First-principles data

[AM05] hexagonal ordered Li3P0.5As0.5 (space group P-6m2): theoretical E_gap = 0.60 eV
[DFT (LDA)] hexagonal Mg1 Te1 (space group P6_3/mmc), pressure: 2 GPa: mean atomic volume = 29.2 Å³/atom; vs measured: Mg1 Te1 (P63mc) at ambient pressure: volume = 32.42 Å³/atom (diffraction)
[DFT-PBEsol] monoclinic O6 Si2 Sn1 (space group C2), +2% [001] uniaxial strain, lateral dimensions fixed: effective mass of electrons = 0.58 m₀
[non-SCC DFTB (tight binding)] quartz (SiO2) (space group P3_221), +2% (0001) biaxial strain: E(ε) − E(0) = 2.240 meV/atom, mean in-plane stress σ∥ (positive = tensile) = 1.421 GPa
[PBE+D3(BJ)] hexagonal Nb1 S3 Te1 W1 (space group P-6m2), -2.4% [11-20] uniaxial strain: a-axis length = 3.249 Å, unit cell dimension c = 25.44 Å, volumetric mass density = 7.270 g/cm3, mean nearest-neighbor separation = 2.518 Å, shortest Nb nearest-neighbour distance = 2.443 Å, longest Nb–neighbour distance in the first coordination sphere = 2.809 Å
[rev-vdW-DF2] MnPS3 (space group C2/m): mean atomic volume = 18.6 Å³/atom
[DFT-r2SCAN] Cd3Y2In3 (space group P-6m2) (remark: doubtful: it includes the strain energy of another functional's geometry): enthalpy of formation = -0.14 eV per atom
[SevenNet-0 (machine-learned potential)] monoclinic ordered Ga0.5Al0.5BN2 (space group Cm): mean atomic volume = 8.4 Å³/atom
[DFT (LDA)] monoclinic N3 Nb1 Ta2 (space group Cm): theoretical E_gap = 0.00 eV
[AM05] orthorhombic Bi1 Nb1 O6 Pb2 (space group Amm2): enthalpy of formation = -1.64 eV per atom
[MEAM (force field)] Fe2Ni (space group C2/m), -1% biaxial strain in the (001) plane: mean atomic volume = 11.5 Å³/atom
[DFT-PBEsol] rock salt SrS (space group Fm-3m): orientationally averaged effective hole mass (harmonic average) = 0.500 m₀